Formula, Space group, System, Functional, Result, observed
AgCuSi, P63/mmc, -, PET-MAD-S 1.6 (machine-learned potential), G_VRH 12.35 GPa; Young's modulus (Voigt–Reuss–Hill average) 35.69 GPa; elastic modulus C11 169.1 GPa; elastic modulus C12 98.38 GPa; elastic modulus C13 91.07 GPa; elastic modulus C33 109.5 GPa, -
cubic Mg2Si, -, under uniaxial strain of +1.5% in the [001] direction, GGA-PBEsol, G_VRH 45.81 GPa; Young's modulus (Voigt–Reuss–Hill average) 107.1 GPa; strain energy 1.620 meV atom⁻¹; applied uniaxial stress (σ > 0 for tension) 1.637 GPa; VRH Poisson's ratio 0.169; longitudinal sound velocity v_l (polycrystalline) 7.592 km s⁻¹, "unstrained Mg2Si (Fm-3m): shear modulus = 47.6 GPa (single crystal, isotropic average of measured single-crystal elastic constants), Young's modulus = 117.7 GPa, Poisson's ratio = 0.18"
greenockite (CdS), -, -, GGA-PBEsol, G_VRH 17.19 GPa; Young's modulus (Voigt–Reuss–Hill average) 47.16 GPa; elastic modulus C11 85.50 GPa; elastic modulus C12 52.36 GPa; elastic modulus C13 45.07 GPa, "shear modulus = 15 GPa, Young's modulus = 42 GPa, C11 = 90.7 GPa, C12 = 58.1 GPa (wurtzite, 300 K), C13 = 51 GPa"
GaGeHSr, P3m1, -, GGA-PBEsol, G_VRH 42.52 GPa; Young's modulus (Voigt–Reuss–Hill average) 100.3 GPa; elastic modulus C11 141.8 GPa; elastic modulus C12 33.31 GPa; elastic modulus C13 22.41 GPa, -